Q: What does GFN1-xTB (tight binding) give for cubic diamond (C) (-1% biaxial strain parallel to (001))?
A: The calculated direct band gap is 5.927 eV.
In the lab, unstrained C (diamond, Fd-3m) shows a smallest direct gap of 7.4 eV (single crystal, 300 K, type IIa, optical).

Q: What does PET-OMAD-S (machine-learned potential) give for GaAlSb₂ (space group P-4m2, No. 115)?
A: The volume per atom is 28.8 Å³ per atom.

Task: estimate the EAM (force field) result for alpha-Ti (space group P6₃/mmc, No. 194).
Answer: volume per atom 17.9 Å³ per atom
Experimentally, it has a volume of 17.66 Å³/atom (diffraction).

Q: What does GGA-PBEsol give for NaYS₂ (space group R-3m, No. 166)?
A: The bulk modulus B0 is 49 GPa.

Q: What does revPBE+SOC give for α-Sn (space group Fd-3m) (+2% uniaxial strain along [111])?
A: The density of electronic states g(E) within roughly 0.2 eV on either side of the Fermi level is 0.070 states/eV per atom.

Q: What does GGA-PBEsol give for WGeC₂ (space group P3m1, No. 156)?
A: The heat of formation is 0.59 eV/atom.

Q: What does GGA-PBEsol give for sphalerite ZnTe?
A: The bulk modulus B0 is 52 GPa.
In the lab, ZnTe (F-43m) shows a bulk modulus of 52 GPa.

Q: What does PET-OMAD-S (machine-learned potential) give for fluorite-type PtGa2 (space group Fm-3m) (+2% biaxial strain in the (110) plane, other dimensions held)?
A: The E(ε) − E(0) is 10.36 meV atom⁻¹ and the direction-averaged in-plane stress σip (positive for tension) is 4.376 GPa.